DFT results

Mg3ZnN in Pm-3m; PBE; theoretical density 3.206 g/cm3; average nearest-neighbor distance 2.322 Å; unit-cell edge length a 4.289 Å; average Mg-site bond length (2 nearest neighbors) 2.144 Å
CaLaAuSi3 in Amm2, keeping the BaLaAuSi3 lattice; LDA (remark: doubtful); DOS within ~0.4 eV of EF 0.432 states/eV per atom
ordered NiAs0.5Sb0.5 in P-6m2, under uniaxial strain of +1.5% in the [11-20] direction; PBEsol; average volume per atom 15.5 Å³ per atom
Mn2FeTe3 in R32; LDA; magnetic moment 1.57 μB/atom
TiWCo4 in F-43m; PBEsol; magnetic moment 0.23 μB/atom
Mg2CdZnO4 in P4mm, -0.8% uniaxial strain along [110]; MACE-MPA-0 (machine-learned potential); min. optical phonon freq. at Γ (imag. as negative) 79.17 cm^-1
SnSi5C6 in P3m1, pressure: 6 GPa; GFN1-xTB (tight binding); calculated bandgap energy 1.96 eV
ScTaO4 in Cmc21; MACE-MPA-0+D3(BJ) (machine-learned potential); min. optical phonon freq. at Γ (imag. as negative) 56.75 cm^-1
Mg2Ni8P in P4/mmm; PBE; unit-cell edge length a 3.635 Å; c 9.978 Å
Sr2TiSnO6 in Fm-3m; r2SCAN; theoretical density 5.719 g/cm3; average nearest-neighbor distance 2.134 Å; unit-cell edge length a 7.982 Å; average Ti-site bond length (6 nearest neighbors) 1.952 Å
TaSiC2 in P3m1; PET-OMat-S (machine-learned potential); average volume per atom 12.4 Å³ per atom
ordered Ga0.875Al0.125Bi in P-4m2; PET-OMat-S (machine-learned potential); ΔHf 0.05 eV/atom
MoZr2C2N in P3m1; PBE (remark: doubtful: it includes the strain energy of another functional's geometry); ΔHf -0.87 eV/atom
VC in Fm-3m, keeping the TaC lattice; WC; D(EF) 0.806 states/eV per atom; mean Fermi velocity ⟨vF⟩ 3.562 10⁵ m/s; largest on-site spin moment 0.000 Bohr magnetons
MgSnN2 in P3m1; PBEsol+D3(BJ); VRH shear modulus G 54.07 GPa; E_VRH 141.4 GPa; single-crystal elastic constant C11 208.6 GPa; single-crystal elastic constant C12 96.84 GPa; single-crystal elastic constant C13 73.82 GPa; single-crystal elastic constant C33 196.9 GPa
L1₂-ordered Pt3Ag, (110) in-plane biaxial strain of +1.5%; r2SCAN (remark: doubtful); mean Fermi velocity ⟨vF⟩ 4.029 10⁵ m/s
CoAu2Cu in C2/m, pressure: 6 GPa; PBEsol; unit-cell edge length a 8.567 Å; lattice constant b 2.715 Å; c 4.841 Å; theoretical density 15.47 g/cm3; average nearest-neighbor distance 2.631 Å; shortest bond length from Co to its first coordination sphere 2.634 Å
La3AgSnS7 in P63; PBE; average volume per atom 24.1 Å³ per atom
RuIr3O8 in R-3, (0001) in-plane biaxial strain of -2.4%, no out-of-plane cell relaxation; SCAN (remark: doubtful); DOS within ~0.4 eV of EF 0.560 states/eV per atom
WRuP2Cl2 in P-6m2; PBEsol; DOS within ~0.2 eV of EF 0.462 states/eV per atom
CSi9 in I-4, shear strain of +4.5% between the [100] and [001] directions; HSE03; calculated minimum direct band gap 1.363 eV
CuCrTe2 in P-4m2; SevenNet-0 (machine-learned potential); B0 46 GPa
VZr2NbSi4 in Pmmm; PBE; ΔHf -0.39 eV/atom
NaMgF3 in Pm-3m; PBE+D3(BJ) (remark: doubtful); directional harmonic mean hole mass ⟨1/mh*⟩⁻¹ 2.680 mₑ
Nb6CP5 in P2/m; PBEsol; unit-cell edge length a 6.109 Å; lattice constant b 3.409 Å; c 8.723 Å; theoretical density 6.621 g/cm3; average nearest-neighbor distance 2.369 Å; β (conventional cell) 90.90 degrees
ZrWC2 in P-6m2; PBEsol (remark: without LO-TO splitting); maximum zone-center phonon frequency (no LO-TO splitting) 697 cm^-1
1T-Li2MnO2, under uniaxial strain of +0.5% in the [0001] direction; PBE+U; magnetic moment 1.00 μB/atom
CrTaO4 in Cmmm; PET-OMat-S (machine-learned potential); VRH shear modulus G 94.02 GPa; E_VRH 244.5 GPa; VRH Poisson's ratio 0.300; isotropic aggregate VP 6.724 km s⁻¹; isotropic aggregate VS 3.594 km s⁻¹; Debye temperature from elastic constants 532.7 K; vs measured: CrTaO4 (alloy, P42/mnm): shear modulus 107 GPa, Young's modulus 268 GPa
CrCo2Si in Fm-3m; vdW-DF-cx; magnetic moment 1.00 μB/atom
Sn2SrCaNb4O12 in I4/mmm; LDA; theoretical density 6.071 g/cm3; average nearest-neighbor distance 2.124 Å; unit-cell edge length a 5.649 Å; c 15.92 Å; average Nb-site bond length (6 nearest neighbors) 1.996 Å
PbZrO3 in Cmcm; PBEsol; average volume per atom 13.9 Å³ per atom; vs measured: PbZrO3 (Pbam): volume 14.27 Å³/atom (100 K, diffraction)
Ba3ZrTi2O9 in Pmm2, under uniaxial strain of +2% in the [001] direction; rev-vdW-DF2 (remark: doubtful); directional harmonic mean hole mass ⟨1/mh*⟩⁻¹ 1.292 mₑ